Calculated properties

Compound	Symmetry	System	measured	Theory	Calculated E$_{g}$ [eV]
NaNCO	#160	biaxially strained by -1.5% in the (0001) plane	-	GGA-PBEsol	4.4
tetragonal MgH$_{2}$	-	-	-	GW (G₀W₀@PBE)	5.7
KLaS$_{2}$	#166	biaxially strained by +3% in the (0001) plane	KLaS2 (R-3m): band gap 3.82 eV (doped, band edge in photoluminescence excitation)	HSE06@PBE	3.7
ScGaAlN$_{3}$	#156	in the unit cell of ScInAlN$_{3}$	-	PW91	1.4
HfTaNb2C4	I-4m2	-	-	PW91	0.0
KNa$_{2}$CuO$_{2}$	#107	-	-	GW (G₀W₀@PBE)	3.4
K2PtC2	P-3m1	-	-	HSE06@PBE	1.6
rocksalt PbSe	-	+3.6% [001] uniaxial strain, lateral dimensions fixed	unstrained PbSe (Fm-3m): band gap 0.27 eV (powder, diffuse reflectance)	GW (G₀W₀@PBEsol)	0.7
rocksalt CsCl	-	-	CsCl (Pm-3m): band gap 8.2 eV	r²SCAN	5.5
MoW$_{2}$	#164	-	-	LDA+SOC	0.0
CdHgS$_{2}$	#156	at 2 gigapascals	-	DFT-LDA	0.2
ZnO	-	at 8 gigapascals	ZnO (wurtzite, P63mc) at ambient pressure: band gap 3.2 eV	GW (G₀W₀@PBE)	2.2
B3 BeTe	-	biaxially strained by +0.8% in the (001) plane	unstrained BeTe (F-43m): band gap 2.8 eV (indirect)	GW (G₀W₀@PBE)	2.7
ScInN$_{2}$	#166	-	-	revPBE	1.9
hcp Hf	#194	at 1.5 gigapascals	Hf (P63/mmc) at ambient pressure: band gap 0 eV (a metal, no gap)	DFT-LDA	0.0
rocksalt BaSe	#225	-	band gap 3.58 eV	optB88-vdW	2.1
ZnSe	-	biaxially strained by +1.6% in the (001) plane	unstrained ZnSe (F-43m): band gap 2.82 eV	HSE06@PBE	2.2
ScNi2Al	Fm-3m	-	-	GGA-PBEsol	0.0
CaNiCl$_{3}$	#221	-	-	GGA-PBEsol	0.0
2H-LiNbS$_{2}$	#194	-	-	GW (G₀W₀@PBE)	1.1
InAlPAs	#156	biaxially strained by +1.2% in the (0001) plane	-	GGA-PBE	1.2
2H-MoSSe	#186	+2% (0001) biaxial strain, out-of-plane dimension fixed	MoSSe (P3m1): optical gap 1.68 eV (film, 1 layer, photoluminescence)	HSE06@PBE	1.2
KLiS	#129	-	-	GW (G₀W₀@PBEsol)	4.8
SnSi$_{3}$	#156	biaxially strained by -0.8% in the (0001) plane	-	GGA-PBEsol	0.0
spinel MgAl$_{2}$S$_{4}$	-	-	MgAl2S4 (Pnma): optical gap 4.33 eV (at 13 K, by optical absorption, on a single crystal)	GGA-PBEsol	2.4
AlB2-type YB$_{2}$	#191	+2% [11$\bar{2}$0] uniaxial strain, lateral dimensions fixed	unstrained YB2 (P6/mmm): band gap 0 eV (metallic, no gap)	PW91	0.0
ZrPtGe	#216	-	-	DFT-LDA	1.3
GaAs	-	under +0.75% shear between [110] and [001]	unstrained GaAs (F-43m): band gap 1.43 eV (bulk)	GW (G₀W₀@PBE)	0.8
3C-SiC	F-43m	-2.4% uniaxial strain along [110]	unstrained SiC (3C, F-43m): band gap 2.39 eV	GW (G₀W₀@PBE)	2.0
Sc$_{2}$GaN$_{3}$	#139	-	-	GGA-PBE	0.4
shandite-type Ni$_{3}$Pb$_{2}$Se$_{2}$	#166	-	-	TPSS	0.0
rocksalt NaBr	-	-	band gap 7.1 eV	GW (G₀W₀@LDA)	6.5